[r2SCAN+rVV10] CdI2-type FeBr2 [P-3m1], sheet, 2 layers: E_vac − E_F = 5.24 eV
[PBEsol] CdO, slab model of the (001) surface, ~12 Å thick, outermost Cd replaced by Cu: E_vac − E_F = 5.97 eV
[optB86b-vdW] Mo4STe7 [Pm], sheet, 1 layer (remark: doubtful): E_vac − E_F = 4.54 eV
[LDA] 3R graphite (C), two-dimensional structure, 5L: E_vac − E_F = 4.53 eV; vs observed: C (graphene monolayer on H-terminated SiC, P63/mmc): work function 4.79 eV (monolayer, film, frequency-modulated Kelvin probe force microscopy)
[PBEsol] WC-type NbN(11-20) slab [#187], 10.3 Å thin film: E_vac − E_F = 4.13 eV; vs observed: NbN (phase not stated): work function 3.92 eV
[PBE] CrB-type NiB(100) slab, 4.3 Å thin film: E_vac − E_F = 4.82 eV
[PBEsol] Ta₂RuCo(110) slab [#123], 4.3 Å thin film: E_vac − E_F = 4.38 eV
[PBE] TiNbP₂(100) slab [#44], 5.0 Å thin film: E_vac − E_F = 4.25 eV
[PBEsol] HfPdSi(001) slab [#62], 11.3 Å thin film: E_vac − E_F = 3.96 eV
[optB88-vdW] Nb2SiC [P4/mmm], (110) surface, 4.8 Å film: E_vac − E_F = 4.74 eV
[r2SCAN] TiMoGe2Si2 [F222], (110) surface, 4.2 Å film: E_vac − E_F = 4.70 eV
[r2SCAN] PdNiGeSi(100) slab [#31], 5.0 Å thin film: E_vac − E_F = 4.53 eV